Simulation summary

zinc pyroarsenate (Zn$_{2}$As$_{2}$O$_{7}$) (space group #12), ε$_{biax}$ = +1% in the (010) plane
functional: PET-OMat-S (machine-learned potential)
V/N: 12.6 Å³/atom
measured: unstrained Zn2As2O7 (C2/c): volume 12.13 Å³/atom (240 K, diffraction)

Al$_{5}$BN$_{3}$P$_{3}$ (space group #8)
functional: MACE-MPA-0 (machine-learned potential)
V/N: 13.9 Å³/atom

titanium dioxide (TiO$_{2}$) (space group #62), ε$_{biax}$ = -3% in the (001) plane
functional: PBEsol
remark: without LO-TO splitting
highest-frequency Γ mode without LO–TO splitting: 1012 cm⁻¹
measured: unstrained TiO2 (rutile, P42/mnm): highest zone-centre phonon 826 cm⁻¹ (B2g, highest Raman-active mode)

Pb$_{2}$ZrNbO$_{6}$ (space group #225), ε$_{biax}$ = +0.8% in the (001) plane
functional: PBE
average DOS within approximately ±0.2 eV of the Fermi level: 0.360 states/eV per atom